Computed values

Ga3Al3N3As2P (space group P31m), -3.6% biaxial strain in the (0001) plane | DFT-PBEsol | relative change in the (0001) interplanar spacing: 2.079 %
CaCu5-type LaCo5 (space group P6/mmm), P = 6 GPa | DFT-PBEsol | total magnetic moment per atom: 1.09 μB/atom; vs measured: LaCo5 (CaCu5 type, P6/mmm) at ambient pressure: saturation moment per atom = 1.18 μB
Cr2Nb4C3 (space group P-3m1) | PW91 | calculated electronic band gap: 0.00 eV
monoclinic Ta2Nb2CN3 (space group C2/m) | DFT-PBE | density of states within about 0.2 eV of the Fermi energy: 0.308 states/eV per atom
tetragonal ZrNbN2 (space group P4/mmm), -3% strain applied along the [110] axis | DFT-PBE (remark: doubtful) | strain energy per atom: 19.78 meV per atom
cubic SrSe (space group Fm-3m), lattice fixed to that of SrTe | DFT (LDA) | Voigt–Reuss–Hill shear modulus: 19.25 GPa | E_VRH: 43.41 GPa | elastic stiffness coefficient c11: 41.36 GPa | elastic stiffness coefficient c12: 8.49 GPa | elastic stiffness coefficient c44: 21.38 GPa
cubic CsPbBr3, -0.75% (001) biaxial strain | DFT (LDA) | mass per unit volume: 5.036 g/cm³ | average nearest-neighbor distance ⟨dNN⟩: 3.115 Å | d_min(Cs–first shell): 4.061 Å | longest center-to-vertex distance in the Cs coordination polyhedron: 4.080 Å | relative change in the (001) interplanar spacing: 0.174 %; vs measured: unstrained CsPbBr3 (orthorhombic, Pnma): density = 4.87 g/cm³ (300 K)
SrCaCd4Sb4 (space group C2/m) | DFT-PBEsol | E_form: -0.48 eV per atom
cubic PbZrO3 (space group Pm-3m), Pmmm prior to relaxation | DFT-PBE | cell volume per atom: 14.6 Å3/atom; vs measured: PbZrO3 (Pbam): volume = 14.25 Å³/atom (300 K, diffraction)
body-centered cubic Co | DFT-PBEsol | density of states within about 0.2 eV of the Fermi energy: 1.434 states/eV per atom | mean Fermi velocity ⟨vF⟩: 3.261 10⁵ m/s | spin polarization near the Fermi level: -80.06 % | largest on-site spin moment: 1.675 μB; vs measured: Co (Im-3m): ordered moment = 1.7 μB (film, for Co)
monoclinic ScInN2 (space group Cm), -3.6% uniaxial deformation along [100], cell otherwise fixed | DFT-PBEsol | calculated electronic band gap: 0.79 eV
monoclinic W2TiRuO8 (space group P2/m) | DFT-PBE | mean bond length between the W site and its 6 nearest neighbours: 2.005 Å
trigonal ScTiSO6 (space group P312) | DFT-PBE | density of states within about 0.2 eV of the Fermi energy: 0.417 states/eV per atom
NaCl-type VH | DFT-PBEsol | cell volume per atom: 7.4 Å3/atom
orthorhombic Na2SrCdSb2 (space group Pmc2_1) | DFT-PBEsol (remark: doubtful: the gap is so narrow that the bands may be inverted) | harmonic mean of the directional hole effective masses: 0.107 m₀
monoclinic Co2NiAl (space group C2/m) | DFT-PBEsol | E_form: -0.21 eV per atom